First-principles data

## WMoS2Se2 (Cm, No. 8), freestanding sheet, 1 layer
vdW-DF results
directional harmonic mean hole mass ⟨1/m_h*⟩⁻¹: 0.585 m₀

## indium monobromide(010) slab (Cmcm, No. 63), 12.1 Å film
r2SCAN results
calculated VBM–CBM gap: 1.3 eV
lab value: bulk InBr (Cmcm): band gap = 2.13 eV (single crystal, 2 K, wavelength-modulated absorption)

## Ti2CN (R-3m, No. 166)
PBE results
electronic density of states near the Fermi level (within about 0.4 eV): 0.320 states/eV per atom

## ordered GeS0.2Te0.8(010) slab (Cm, No. 8), 8.1 Å film
PBE results
ionization potential: 4.6 eV

## ordered W0.5Mo0.5Se2 (C2/m, No. 12), freestanding sheet, 2 layers
rev-vdW-DF2 results
calculated direct band gap: 1.411 eV
lab value: bulk W0.5Mo0.5Se2 (alloy, P63/mmc): smallest direct gap = 1.56 eV (optical absorption at room temperature)

## Fe3Ge (Pm-3m, No. 221)
PBEsol results
electronic density of states near the Fermi level (within about 0.2 eV): 0.750 states/eV per atom
mean Fermi speed: 2.438 10⁵ m/s
spin polarisation of the electronic states near the Fermi level: -62.51 %
largest atomic spin magnetic moment: 2.099 μB
lab value: ordered moment = 2.2 μB (for Fe, by magnetisation measurements)

## CdZnSnO4 (Imma, No. 74)
PBEsol results
a-axis lattice constant: 6.171 Å
unit cell dimension b: 6.414 Å
cell length c: 9.070 Å

## TiZrSnSiO8 (P-1)
PBE results
volume per atom: 11 A^3/atom